Simulation summary

With PBE+D3(BJ), we obtain for hexagonal InS [#194] (remark: without LO-TO splitting) a top zone-centre optical mode of 288 cm^-1. As measured, InS (Pnnm) has a highest zone-centre phonon of 317.6 cm⁻¹ (single crystal, 300 K, Raman scattering).

With PET-OMAD-S (machine-learned potential), we obtain for wurtzite SiGe [P63mc] (-2.4% biaxial strain in the (11-20) plane) (remark: without LO-TO splitting) a top zone-centre optical mode of 411 cm^-1. Experiment gives Si0.5Ge0.5 (diamond-type random alloy, Fd-3m) a highest zone-centre phonon of 490 cm⁻¹ (film, 300 K, Raman scattering).

With PBE+D3(BJ), we obtain for Ga2TeSe [R3m] (remark: without LO-TO splitting) a top zone-centre optical mode of 287 cm^-1.

Calculations on a freestanding sheet of Sn2GeSe6 (biaxially strained in plane by +3%) with PBE (remark: without LO-TO splitting) yield a top zone-centre optical mode of 252 cm^-1.

With PET-OMAD-S (machine-learned potential), we obtain for tetragonal Ag6InSn [#123] (remark: without LO-TO splitting) a top zone-centre optical mode of 160 cm^-1.

Calculations on tetragonal Sr2HfRuO6 [#123] with SevenNet-l3i5 (machine-learned potential) (remark: without LO-TO splitting) yield a top zone-centre optical mode of 767 cm^-1.

Calculations on trigonal NbSnS4 [#164] (cell parameters taken from TiSnS4) with PBE+D3(BJ) (remark: without LO-TO splitting) yield a top zone-centre optical mode of 371 cm^-1.

With PBE, we obtain for Cd2TeS [P-4m2] (remark: without LO-TO splitting) a top zone-centre optical mode of 218 cm^-1.

Calculations on orthorhombic Sr2ZrTiO6 [#38] with rigid-ion Morse (force field) (remark: doubtful; without LO-TO splitting) yield a top zone-centre optical mode of 942 cm^-1.

With PBE, we obtain for trigonal CaPb2PSb [#156] (remark: without LO-TO splitting) a top zone-centre optical mode of 230 cm^-1.

Calculations on cubic TiNbRu2 [#225] (external pressure of 10 GPa) with PBEsol (remark: without LO-TO splitting) yield a top zone-centre optical mode of 231 cm^-1.

With PBE+D3, we obtain for rhombohedral Sb2Se2Te [#166] ((0001) biaxial strain, ε = +3%) (remark: without LO-TO splitting) a top zone-centre optical mode of 176 cm^-1.

With Tersoff (force field), we obtain for trigonal SiC2 [#164] ((0001) biaxial strain, ε = -0.5%) (remark: without LO-TO splitting) a top zone-centre optical mode of 1941 cm^-1.

With PET-OMat-S (machine-learned potential), we obtain for GaN (+2% strain along the [1-100] axis, no transverse cell relaxation) (remark: without LO-TO splitting) a top zone-centre optical mode of 656 cm^-1. In the lab, unstrained GaN (P63mc) shows a highest zone-centre phonon of 692 cm⁻¹ (300 K, inelastic x-ray scattering).

With PBEsol, we obtain for orthorhombic Ta2O5 [#59] (remark: without LO-TO splitting) a top zone-centre optical mode of 991 cm^-1.

Calculations on rhombohedral NaY2FeO6 [#148] with PBEsol (remark: without LO-TO splitting) yield a top zone-centre optical mode of 682 cm^-1.

With r2SCAN, we obtain for MnP-type IrSi [#62] ([100]–[010] shear strain: +6.75%) (remark: without LO-TO splitting) a top zone-centre optical mode of 440 cm^-1.

Calculations on orthorhombic MnCoPd3Ni3 [#25] with SevenNet-l3i5 (machine-learned potential) (remark: without LO-TO splitting) yield a top zone-centre optical mode of 249 cm^-1.

Calculations on cubic Cs2NaInF6 [#225] with PBE (remark: without LO-TO splitting) yield a top zone-centre optical mode of 448 cm^-1.

Calculations on rhombohedral GeTe with PET-MAD-S 1.6 (machine-learned potential) (remark: without LO-TO splitting) yield a top zone-centre optical mode of 149 cm^-1. Experiment gives it a highest zone-centre phonon of 140 cm⁻¹ (rhombohedral, A1 mode, Raman).

Calculations on hexagonal PdPtSi [#189] with PET-OMat-S (machine-learned potential) (remark: without LO-TO splitting) yield a top zone-centre optical mode of 386 cm^-1.

Calculations on rhombohedral Cs2FI [#166] (external pressure of 6 GPa) with PBE (remark: without LO-TO splitting) yield a top zone-centre optical mode of 188 cm^-1.

With SevenNet-l3i5 (machine-learned potential), we obtain for rhombohedral PtAuZn2Ge2 [#166] (remark: without LO-TO splitting) a top zone-centre optical mode of 150 cm^-1.

Calculations on orthorhombic ordered Ga0.5Al0.5N [#31] (external pressure of 2 GPa) with PBEsol (remark: without LO-TO splitting) yield a top zone-centre optical mode of 723 cm^-1.